Simulation summary

We ran PBEsol on Co2PtNi2 (R3m) (+3.6% biaxial strain in the (11-20) plane, other dimensions held) and found that its DOS near EF (about ±0.2 eV) is 1.322 states/eV per atom, its DOS spin polarization near EF is -73.34 %, its largest atomic spin magnetic moment is 1.838 μB, its elastic strain energy is 48.02 meV atom⁻¹ and its average in-plane stress (σxx + σyy)/2 (tensile > 0) is 16.59 GPa.
When orthorhombic Zr2MoRu3Si3 (Amm2) (+2% strain along the [100] axis, no transverse cell relaxation) is calculated with r2SCAN, the DOS near EF (about ±0.2 eV) is 0.553 states/eV per atom, the elastic strain energy is 4.924 meV atom⁻¹ and the uniaxial stress (+ tensile, − compressive) is 5.223 GPa.
When orthorhombic Si3CGe2 (Imm2) ((001) in-plane biaxial strain of +1.5%) is calculated with PBE+SOC, the DOS near EF (about ±0.2 eV) is 0.074 states/eV per atom.
When orthorhombic FeCoB2 (Imma) is calculated with PBEsol, the DOS near EF (about ±0.2 eV) is 0.598 states/eV per atom, the DOS spin polarization near EF is -29.05 % and the largest atomic spin magnetic moment is 1.193 μB.
We ran PBEsol on orthorhombic FeCoPtNi (Pmmm) (+1% uniaxial deformation along [010]) and found that its DOS near EF (about ±0.2 eV) is 0.715 states/eV per atom, its DOS spin polarization near EF is -41.70 %, its largest atomic spin magnetic moment is 2.848 μB, its elastic strain energy is 0.631 meV atom⁻¹ and its uniaxial stress (+ tensile, − compressive) is 1.807 GPa.
When AuSbSSe (Amm2) (at 1 GPa) is calculated with PBE, the DOS near EF (about ±0.2 eV) is 0.236 states/eV per atom and the mean carrier speed at the Fermi energy is 8.137 10⁵ m/s.
In experiments on TiC (Fm-3m), the shear modulus is 186 GPa (single crystal, 298 K, carbon-deficient, C/Ti 0.91), the Young's modulus is 450 GPa (fibre), the C11 is 500 GPa and the C12 is 110 GPa (single crystal). When rock salt TiC (Fm-3m) is calculated with PBE, the DOS near EF (about ±0.2 eV) is 0.150 states/eV per atom, the mean carrier speed at the Fermi energy is 5.697 10⁵ m/s, the G_Hill is 179.1 GPa, the Young's modulus (Voigt–Reuss–Hill average) is 434.4 GPa, the elastic stiffness constant C11 is 513.9 GPa and the elastic stiffness constant C12 is 120.8 GPa.
When TiAl2 (Cmmm) (-1.2% uniaxial strain along [100]) is calculated with r²SCAN+rVV10, the DOS near EF (about ±0.2 eV) is 0.394 states/eV per atom.
When trigonal GeHg2SnO5 (P3m1) (at a pressure of 3 GPa) is calculated with PBE+D3(BJ), the DOS near EF (about ±0.2 eV) is 0.191 states/eV per atom.
We ran LAK on monoclinic W2MoSi6 (C2/m) ((001) in-plane biaxial strain of +1.5%) and found that its DOS near EF (about ±0.2 eV) is 0.066 states/eV per atom.
When monoclinic CoPt3GeSi3 (Pm) (at a pressure of 4 GPa) is calculated with PBE, the DOS near EF (about ±0.2 eV) is 0.292 states/eV per atom.
When Na2Hg2CTe (P-6m2) is calculated with r2SCAN, the DOS near EF (about ±0.2 eV) is 0.305 states/eV per atom.
When cubic TiN (Fm-3m) (using the HfN cell parameters) is calculated with revPBE, the DOS near EF (about ±0.2 eV) is 0.549 states/eV per atom and the mean carrier speed at the Fermi energy is 5.745 10⁵ m/s.
When Sn2GeSi5 (P3m1) is calculated with PBEsol, the DOS near EF (about ±0.2 eV) is 0.219 states/eV per atom.
We ran PBEsol on Ta3WMo3 (R3m) (-0.75% biaxial strain in the (0001) plane) (remark: doubtful: the k-mesh, or the interpolation on it, may be too coarse) and found that its DOS near EF (about ±0.2 eV) is 0.471 states/eV per atom.
We ran PBEsol on MnCoTe2 (Pmma) and found that its DOS near EF (about ±0.2 eV) is 0.863 states/eV per atom, its DOS spin polarization near EF is -0.76 % and its largest atomic spin magnetic moment is 2.626 μB.